First-principles data

Within PET-OMat-S (machine-learned potential), substitutional P on the Se site (site 2 of 2) in CrV2S4Se2 (#156) (1 in 8) (remark: doubtful: it includes the strain energy of another functional's geometry) is found to have a substitutional energy of 1.00 eV.
MgCo4Ga3 (R-3m) was studied in HISS, where its density of states within about 0.2 eV of the Fermi energy equals 0.155 states/eV per atom.
Within GGA-PBEsol, BiTi3 (#140) is found to have a cell volume per atom of 18.6 Å³/atom.
Within r²SCAN, a neutral Hf antisite on the Zn site in ZnHf4N2 (#11) (28-atom cell) is found to have an average outward relaxation of the first-neighbor shell around the defect of 0.053 Å and a displacement d_max of the most displaced host atom of 0.132 Å.
The (110) surface plane of VNiO4 (#15) (13.6 Å film) was studied in GGA-PBEsol, where its maximum local spin moment equals 1.157 μ_B.
Within AM05, Pd (#63) is found to have a density of states within about 0.4 eV of the Fermi energy of 1.864 states/eV per atom.
A neutral vacant Sb site (site 2 of 4) in Bi2Sb4Se3Te6 (#156) (45-atom cell) was studied in r2SCAN+D3(BJ), where its average outward relaxation of the first-neighbor shell around the defect equals 0.132 Å and its displacement d_max of the most displaced host atom equals 0.332 Å.
Within HSE, AlGaZn3N4 (#9) is found to have an E_f of -0.33 eV atom⁻¹.
Cu2CdSnS3Se (Cm) was studied in HSE (remark: doubtful), where its calculated largest gap near EF equals 1.080 eV.
Within HSE, the (100) surface of SnS (I4/m) (11.1 Å film) is found to have an electron affinity χ of 3.61 eV. When SnS (orthorhombic (GeS-type, Pnma)) is measured, the electron affinity is 3.78 eV ((100) face, photoemission plus optical absorption).
A two-dimensional crystal of CdBr2 (#166) (1 layer) was studied in HSE12s, where its electron effective mass m* equals 0.36 m_e.
Within r2SCAN+D3(BJ), substitutional As on the Se site (site 2 of 3) in Nb2PdSe6 (#12) (1 in 30) is found to have a substitutional energy of 1.39 eV.
ordered PbS0.625Se0.375 (#8) was studied in AM05 (remark: doubtful: it includes the strain energy of another functional's geometry), where its E_f equals -0.51 eV atom⁻¹.
The (10-10) surface plane of Ga3NiIr2Ti3 (#189) (6.1 Å film) was studied in vdW-DF-cx, where its WF equals 4.11 eV.
Within PET-OMat-S (machine-learned potential), ordered Ta1.5Nb0.5Se1.5S1.5 (#6) is found to have a Voigt–Reuss–Hill shear modulus of 42.33 GPa, a modulus of elasticity (Hill average) of 107.6 GPa, a highest Γ-point phonon frequency of the simulation cell of 387.0 cm^-1, an energy relative to the composition-weighted average of Nb4Se3S3 and Ta4Se3S3 in their Pm forms of -5.101 meV per atom, a Poisson's ratio (Voigt–Reuss–Hill average) of 0.271 and a polycrystalline longitudinal sound velocity of 4.035 km s⁻¹.
Within HISS, the (100) surface of Ti4Co (I4/m) (14.0 Å film) is found to have a density of states within about 0.2 eV of the Fermi energy of 0.660 states/eV per atom.
Within LAK, substitutional S on the O site (2-fold site) in V2Sc2O7 (#12) (14.3% S) is found to have a total magnetization of the cell of 2 μ_B and a maximum local spin moment of 1.037 μ_B.
A two-dimensional crystal of Ta5Se2 (#139) (2 layers) was studied in DFT-LDA, where its WF equals 4.06 eV.
Within r²SCAN, V3Ta3Si2Ge (#174) is found to have a net magnetization of 0.41 μB per atom.
PoGa2Se4 (I4/m) was studied in r²SCAN, where its unit-cell parameter a equals 7.749 Å, its c equals 6.429 Å, its ρ equals 5.714 g/cm^3, its mean nearest-neighbor separation equals 2.500 Å and its minimum distance between any two atoms equals 2.434 Å.
Within PET-OMat-S (machine-learned potential), ZnVO3 (P-1) is found to have a minimum optical phonon frequency ω_min at the Γ point (imaginary modes negative) of 49.55 cm^-1.
Within PET-OMat-S (machine-learned potential), Co7Fe6Mn (#10) is found to have an E_f of 0.00 eV atom⁻¹.
Within HSE, C substituting for B in Mo2FeB2 (P4/mbm) (1 in 12) is found to have a density of states within about 0.4 eV of the Fermi energy of 0.383 states/eV per atom, a degree of spin polarisation around EF of 21.01 %, a total magnetization of the cell of 17.99 μ_B and a maximum local spin moment of 2.872 μ_B.
Substitutional Sc on the Bi site in skippenite (Bi2Se2Te) (#166) (1 in 14) was studied in HSE, where its calculated largest gap near EF equals 1.535 eV and its calculated energy gap between occupied and unoccupied states equals 1.535 eV. In the lab, undoped Bi2Se2Te (alloy, R-3m) shows a band gap of 0.25 eV (ARPES at 10-80 K).
Within GGA-PBEsol, the (001) surface plane of CsTeSe3 (#14) (6.5 Å film) (remark: doubtful: the gap is so narrow that the bands may be crossed or inverted) is found to have a calculated energy band gap of 0.13 eV.
Within HSE, substitutional La on the Sr site in BiSr4P2 (#122) (1 in 16) is found to have a density of states within about 0.4 eV of the Fermi energy of 0.561 states/eV per atom.
Within HSE, a neutral Ta vacancy (next to 4 Ir, 4 Rh and 4 Ta) in Ta3IrRh2 (P4/mmm) (24-atom cell) is found to have a density of states within about 0.4 eV of the Fermi energy of 0.599 states/eV per atom.
Within r²SCAN, Nb3VCr2Co2 (I4mm) is found to have a calculated energy band gap of 0.00 eV.
Substitutional Pt on the Ni site in WNiCa2O6 (#14) (1 in 4) was studied in PBEsol+DMFT, where its max. long-lived d moment (PM state) equals 1.869 μ_B and its largest instantaneous d-electron local moment equals 1.909 μ_B.
Al2LuLaO6 (#123) was studied in HSE, where its electron effective mass m* equals 0.45 m_e.
Zn4Au2EuSrGe2 (#38) was studied in GGA-PBEsol, where its ρ equals 8.813 g/cm^3, its mean nearest-neighbor separation equals 2.676 Å, its unit-cell parameter a equals 5.965 Å, its lattice parameter b equals 5.998 Å, its c equals 10.96 Å and its Eu–neighbour distance averaged over the 16 closest atoms equals 3.354 Å.
Within r²SCAN, the (010) surface of AuCoS2 (P2/c) (16.6 Å film) is found to have an electron affinity χ of 5.07 eV.